Computed values

Ag(100)|ZnO|NiO|ZnO at +0.7% strain
functional: VASP (PBE+U)
Φ: 3.77 eV
E_ordering: 51.4 meV
work of separation per unit area: 0.342 J/m^2

CuI:S (20% CuBr, [S] = 10^16.5 cm⁻³, growth temperature 350 °C, anion share 0.74)
functional: HSE (33% exact exchange) with PBEsol spin-orbit shift
acceptor ionization energy: 0.400 eV

Heusler InZrAu₂ [Fm3̄m]
functional: DFT-r2SCAN
formation energy per atom: -0.52 eV atom⁻¹

Zr₃Si₅/Si interface with 3/3 ML Al in plane 1 and a doping concentration of 3 × 10²⁰ cm⁻³
functional: DFT-PBEsol
work of separation per unit area: 2.43 J/m^2
depth of the Fermi energy within the bands of the slab itself: 0.00 eV

Pd₂SrBa₂ (213̄1) surface [R3̄]
functional: DFT-r2SCAN
E_vac − E_F: 2.27 eV

ScNaK₂Br₆ [P2₁/c]
functional: DFT-r2SCAN
STH binding energy: 0.91 eV
self-trapped hole level depth: 2.46 eV

Rb2SiF6 [Fm-3m]
functional: DFT-r2SCAN
formation energy per atom: -3.42 eV atom⁻¹
observed: formation enthalpy -678.4 kcal/mol (298 K)

Rh₃Se₈ [R3̄]
functional: DFT-r2SCAN
formation energy per atom: -0.46 eV atom⁻¹

H in the Ir matrix with 100 ppm Pd solute at −0.6 GPa and a temperature of 480 °C
functional: PBE with harmonic transition-state theory and trapping
remark: positive pressure is hydrostatic tension
log10 of the apparent diffusivity in m²/s: -9.875

Si: the Si(001) surface with 1 B, 1 Cl and 2 Si added, structure 61b71c
functional: our DFT code (PBEsol)
energy relative to the initial configuration: 0.37 eV

Pt₂B (101̄0) surface [P6₃/mmc]
functional: r2SCAN+rVV10
specific surface energy: 1.59 J/m^2

TiTeS [P3m1]
functional: rev-vdW-DF2
net magnetization: 0.00 μB per atom

thorium monotelluride (100) surface [Fm3̄m]
functional: r2SCAN+rVV10
E_vac − E_F: 2.90 eV

1T-niobium(IV) sulfide [P3̄m1]
functional: DFT-PBE
formation energy per atom: -1.03 eV atom⁻¹
observed: NbS2 (phase not stated): formation enthalpy -356 kJ/mol (298.15 K)

zirconium nitride fluoride [P4/nmm]
functional: HSE06+D3
theoretical E_g (direct): 3.49 eV
volumetric mass density: 5.35 g/cm³
E_hull (compound itself excluded from the hull): 80 meV per atom

C54-titanium disilicide
functional: DFT-r2SCAN
net magnetization: 0.00 μB per atom

HgCs [R3̄m]
functional: r2SCAN+rVV10
V/N: 54.8 Å³ per atom

MgSb2As2 [P41212], interstitial H
functional: r2SCAN, against HSE06's band edges
interstitial hydrogen acceptor energy E_A − E_V: 0.94 eV

CaCN2 [Pnma]
functional: r2SCAN+U ΔSCF, scaled to measurement
predicted lowest 4f → 5d excitation energy of Eu²⁺: 2.63 eV

SrLaBrF4 [R3m]
functional: PBEsol ΔSCF, scaled to measurement
first 4f-to-5d absorption energy E_abs of Ce(III): 4.66 eV
Ce³⁺ 5d → 4f emission band position: 4.22 eV

ZnW₁₀C₁₀ [P3m1]
functional: DFT-r2SCAN
net magnetization: 0.00 μB per atom

B2 RuSc
functional: DFT-PBE
formation energy per atom: -0.51 eV atom⁻¹
observed: formation enthalpy -89 kJ/mol (give or take 0.023, by direct synthesis calorimetry)

MoNb₃La (001) surface [P4/nmm]
functional: DFT-PBE
specific surface energy: 0.47 J/m^2

KNaHg2F6 [Pmc21], element: F, temperature: 800, vacancies: 0
functional: PET-MAD corrected by r2SCAN, by classical dynamics
base-10 logarithm of the fluorine tracer diffusion coefficient (or its upper limit) in the pristine crystal at 800 K from molecular dynamics using a DFT-corrected interatomic potential: -4.95 cm²/s
log₁₀ of the 800 K F ionic conductivity σ (defect-free lattice, may be an upper limit): 0.30 log₁₀ of S/cm
activation energy for F diffusion in the perfect crystal from MD with a DFT-corrected potential: 0.29 eV